C [Immm]; the single-layer tool (HSE06, on r²SCAN+rVV10's structure); Eg (HSE06, freestanding monolayer) 1.53 eV
tetragonal PdCu2Sn2 [I4/mmm]; r²SCAN+rVV10; mass density 9.08 g cm⁻³; decomposition energy ΔEd (compound minus competing phases) 206 meV/atom; cohesion energy 3.94 eV/atom; electronic density of states at the Fermi level N(EF) 0.38 per eV per atom
monoclinic GeSi14C15 [Cm]; r²SCAN+rVV10; calculated Eg 2.2 eV
monoclinic Na5WSbSe8 (021) surface [C2]; r²SCAN+rVV10; surface formation energy 0.3 J/m²
orthorhombic La2W2O9 [Pbcn]; DFT (r2SCAN); total magnetic moment per atom 0.0 μB/atom
orthorhombic Zr3Ru2OsB3 [Pmma]; DFT (r2SCAN); mass density 9.69 g cm⁻³; decomposition energy ΔEd (compound minus competing phases) 45 meV/atom; cohesion energy 7.01 eV/atom; electronic density of states at the Fermi level N(EF) 0.27 per eV per atom
Zr3Fe4Ge2Si2 [Immm]; DFT (r2SCAN); average formation energy E_f for a vacancy set 1.98 eV
triclinic Al7TiV7BO28 [P1]; hybrid DFT (HSE06); calculated minimum vertical gap between the valence and conduction bands 2.38 eV; mass density 3.60 g cm⁻³; decomposition energy ΔEd (compound minus competing phases) 68 meV/atom
orthorhombic Zr3CoSi3 [Pnma]; DFT (r2SCAN); shear modulus 102 GPa; elastic modulus 252 GPa
YHf3N5 [Cmcm], (130) surface; DFT (PBEsol); surface formation energy 1.6 J/m²
rhombohedral Ca2Hf7O16 [R-3]; r²SCAN, at 300 K with vibrations; r2SCAN volume at room temperature including vibrational effects 12.31 A^3/atom; vs experiment: volume = 12.21 Å³/atom (diffraction)
monoclinic FeHf29N40 [C2/m]; DFT (r2SCAN); mass density 10.56 g cm⁻³; decomposition energy ΔEd (compound minus competing phases) 34 meV/atom; cohesion energy 7.22 eV/atom